Compound & Space group & System & Theory & Result & measured \\
\hline
Li7Mg & P-6m2 & Zn substituting for Mg, 1 in 6 & PBEsol & lattice constant a 6.049 Å; cell length c 4.970 Å; ⟨d⟩ from the doped site to its 12 NNs 2.915 Å; change in cell volume per atom -2.096 % & - \\
Ni$_{3}$In$_{2}$Bi$_{2}$ & C2/m & - & r2SCAN & lattice constant a 12.44 Å; cell length b 4.192 Å; cell length c 5.414 Å; density ρ 10.16 g/cm3; average distance from each atom to its closest neighbor 2.679 Å; angle β between the conventional lattice vectors a and c 107.7 deg & - \\
stishovite (SiO2) & P42/mnm & Hf substituting for Si, 1 in 8 & PBEsol & lattice constant a 4.295 Å; cell length c 2.752 Å; ⟨d⟩ from the doped site to its 6 NNs 1.996 Å; change in cell volume per atom 7.577 % & - \\
ZnGeCSe & R3m & Se-site Br ($\mathrm{Br_{Se}}$), substitution level 1/7 & PBE & lattice constant a 3.525 Å; cell length c 19.18 Å; ⟨d⟩ from the doped site to its 4 NNs 2.597 Å; change in cell volume per atom 1.551 % & - \\
Th8Cd3Cu & P422 & Au substituting for Cd (site 3 of 3), 1 in 6 & r2SCAN & lattice constant a 7.759 Å; cell length c 5.660 Å; ⟨d⟩ from the doped site to its 2 NNs 2.847 Å; change in cell volume per atom -0.947 % & - \\
InGaBi$_{2}$ & R-3m & In-site Zn ($\mathrm{Zn_{In}}$), substitution level 1/7 & PBE & lattice constant a 4.254 Å; cell length c 22.05 Å; ⟨d⟩ from the doped site to its 6 NNs 2.974 Å; change in cell volume per atom -1.511 % & - \\
Pt2Si3 & P63/mmc & - & PBE & lattice constant a 3.938 Å; cell length c 12.09 Å; density ρ 9.700 g/cm3; average distance from each atom to its closest neighbor 2.478 Å; closest atom–atom distance 2.434 Å & Pt2Si3 (P63/mmc): a = 3.841, c = 11.924 Å (film, X-ray diffraction) \\
β-Si3N4 & P63/m & O substituting for N (site 1 of 2), 1 in 16 & PBEsol & lattice constant a 7.648 Å; cell length c 2.923 Å; ⟨d⟩ from the doped site to its 3 NNs 1.812 Å; change in cell volume per atom 0.961 % & - \\